- Ta3NbN4O4 (Cm), C_N (next to 1 Nb and 1 Ta), 25% C doping: revTPSS calculated widest gap near the Fermi level 1.101 eV, calculated gap between filled and empty levels 0.000 eV
- Ga4Al3Sb7 (Cm), Sb_Ga^{0} (site 4 of 4), 42 atoms per supercell: DFT-LDA calculated widest gap near the Fermi level 0.333 eV, calculated gap between filled and empty levels 0.192 eV
- montroydite (mercury oxide): rVV10 calculated widest gap near the Fermi level 1.250 eV, calculated gap between filled and empty levels 1.250 eV; vs expt.: band gap = 2.19 eV (photoconductivity)
- thallium(I) hexafluorophosphate (TlPF6) (R-3m), (0001) biaxial strain ε∥ = -1%, ordered-cell indexing: HSE06@PBE calculated widest gap near the Fermi level 7.106 eV, calculated gap between filled and empty levels 7.106 eV
- GeS2, Ga substituting for Ge in a sheet, 25% Ga: DFT-LDA calculated widest gap near the Fermi level 1.440 eV, calculated gap between filled and empty levels 0.000 eV
- Ag4Br3Cl (Pm-3m), Li substituting for Ag (next to 4 Br and 2 Cl), 1 in 16: r²SCAN+rVV10 calculated widest gap near the Fermi level 1.203 eV, calculated gap between filled and empty levels 1.203 eV
- paraelectric SbSI (Pnma), Sn substituting for Sb, 1 in 8: DFT-LDA (remark: doubtful: the moment doesn't fit the electron count, so bands are partly filled on this k-mesh) calculated widest gap near the Fermi level 1.012 eV, calculated gap between filled and empty levels 0.000 eV; vs expt.: undoped SbSI (paraelectric orthorhombic Pnma): band gap = 1.89 eV (single crystal, 300 K, optical absorption spectroscopy)
- BaSrHfTiO6 (F-43m): DFT-LDA calculated widest gap near the Fermi level 2.317 eV, calculated gap between filled and empty levels 2.317 eV
- rhombohedral Al4C3 (R-3m): HSE06 hybrid DFT calculated widest gap near the Fermi level 2.153 eV, calculated gap between filled and empty levels 2.153 eV; vs expt.: band gap = 2.0 eV (approximate value)
- Ge3Si3N8 (C2), V_Si^{0} (site 1 of 2), 28 atoms per supercell: HSE06 hybrid DFT calculated widest gap near the Fermi level 1.942 eV, calculated gap between filled and empty levels 1.579 eV, net spin moment of the cell 4 μB, largest spin moment on one atom 0.570 μB
- boron nitride (BN) (P3m1), Be_B (site 1 of 2), 25% Be doping, +1% biaxial strain in the (0001) plane: HSE06 hybrid DFT (remark: doubtful: the moment doesn't fit the electron count, so bands are partly filled on this k-mesh) calculated widest gap near the Fermi level 2.289 eV, calculated gap between filled and empty levels 0.000 eV, net spin moment of the cell 0.673 μB, largest spin moment on one atom 0.435 μB; vs expt.: undoped BN (phase not stated): band gap = 6.4 eV (300 K, indirect)
- calcium dibromide (CaBr2), V_Br^{0} in a sheet, 36 atoms per supercell: r2SCAN meta-GGA calculated widest gap near the Fermi level 3.691 eV, calculated gap between filled and empty levels 1.433 eV